BaSrHfRuO6 (space group F-43m) / PBEsol / net moment 0.20 μB per atom
O4SbV (space group I-4m2) / SevenNet-0 (machine-learned potential) (remark: not the ground state) / volume 13.0 Å³ per atom
6H-SiC (space group P63mc), +2% biaxial strain in the (0001) plane / Tersoff (force field) / volume 10.7 Å³ per atom [expt.: unstrained SiC (6-layer polytype, P63mc): volume 10.36 Å³/atom (diffraction)]
AgCdHf2 (space group P4mm), -1.5% biaxial strain in the (001) plane / PBE / lowest optical phonon at the zone centre (negative if imaginary) 80.30 cm⁻¹
dilithium cuprate (Li2CuO2) (space group Imm2) / LDA (remark: doubtful) / density of states within about 0.4 eV of the Fermi level 0.486 states/eV per atom / largest spin moment on one atom 0.504 μB [expt.: Li2CuO2 (orthorhombic Immm): ordered moment 0.96 μB (for Cu, powder neutron diffraction)]
elemental tin (Sn) (space group Pmmn) / WC / density of states within about 0.4 eV of the Fermi level 0.550 states/eV per atom
CMoNNb (space group P3m1) / AM05 / energy of formation -0.51 eV per atom
CHfMn (space group I-4m2), on the lattice of NbMnC / PBE / density of states within about 0.2 eV of the Fermi level 0.811 states/eV per atom